DFT results

We ran GGA-PBEsol on GeHgSe in Pmn21 and found that its volume is 25 Å³ per atom.
We ran r²SCAN on BeZn2SeTe2 in P3m1 and found that its volume is 25 Å³ per atom.
When As3BiCa8O2 in Amm2 is calculated with GGA-PBEsol, the volume is 23 Å³ per atom.
When Ag2CaGa in R-3m is calculated with PET-OMat-S (machine-learned potential), the volume is 23 Å³ per atom.
We ran r²SCAN on CaCo4Sn6 in I-42m and found that its volume is 19 Å³ per atom.
We ran MACE-MPA-0 (machine-learned potential) on CGe2La2Mn2 in C2/m and found that its volume is 19 Å³ per atom.
We ran r²SCAN on AgCaGa3 in Fmm2 and found that its volume is 20 Å³ per atom.
We ran r²SCAN on Sc2SiZn3 in Fmmm and found that its volume is 17 Å³ per atom.
We ran PET-OMAD-S (machine-learned potential) on GePdPt in P63mc and found that its volume is 15 Å³ per atom.
We ran r²SCAN on Ta6W5Al in Immm and found that its volume is 17 Å³ per atom.
We ran rev-vdW-DF2 on PtSe in R-3m and found that its volume is 20 Å³ per atom.
When Cd4SeTe3 in P-43m is calculated with r²SCAN, the volume is 34 Å³ per atom.
We ran SevenNet-l3i5 (machine-learned potential) on IrLa2NiRu2 in C2/m and found that its volume is 19 Å³ per atom.
When Ti4Co2Al5 in P2/m is calculated with r²SCAN, the volume is 15 Å³ per atom.
We ran PET-MAD-S 1.6 (machine-learned potential) on ScPtIn2 in Cmcm and found that its volume is 21 Å³ per atom.
When CdCu2SSiTe3 in Pc is calculated with SevenNet-l3i5+D3(BJ) (machine-learned potential), the volume is 25 Å³ per atom.
We ran MS2 on cubic SrRuO3 in Pm-3m and found that its volume is 12 Å³ per atom. As measured, SrRuO3 (Pnma) has a volume of 12.08 Å³/atom (diffraction).
We ran r²SCAN on AsCCr3 in Cmcm (remark: not the ground state) and found that its volume is 12 Å³ per atom.
We ran GGA-PBEsol on Pt2NiCu3 in C2/m and found that its volume is 13 Å³ per atom.
We ran GGA-PBEsol on CoGaMn in I4mm and found that its volume is 12 Å³ per atom.
When Sc2SiZn2 in C2/m is calculated with PET-OMat-S (machine-learned potential), the volume is 17 Å³ per atom.
We ran r²SCAN on MnTiVW in F-43m and found that its volume is 14 Å³ per atom.
When CaCu4P2 in P42/mnm is calculated with GGA-PBEsol, the volume is 14 Å³ per atom.
When AlAsIn2Sb2 in I-4m2 is calculated with r²SCAN, the volume is 31 Å³ per atom.
When GeTaV in P4/nmm is calculated with GGA-PBEsol, the volume is 15 Å³ per atom.
When Ge2Ir2LaMg in P-3m1 is calculated with PET-MAD-S 1.6 (machine-learned potential), the volume is 19 Å³ per atom.
We ran r²SCAN on Mg6OSSi2 in C2/m and found that its volume is 18 Å³ per atom.
When Co5NiV2 in I4/mmm is calculated with GGA-PBEsol, the volume is 10 Å³ per atom.
We ran r²SCAN on Be2FeRuSi2 in Amm2 and found that its volume is 10 Å³ per atom.
We ran MACE-MPA-0+D3(BJ) (machine-learned potential) on Sc4Se3Te3 in C2/m and found that its volume is 25 Å³ per atom.
When CuInSSe in P1 is calculated with r²SCAN, the volume is 23 Å³ per atom.
We ran r²SCAN on Co2CuSn4 in C2/m and found that its volume is 18 Å³ per atom.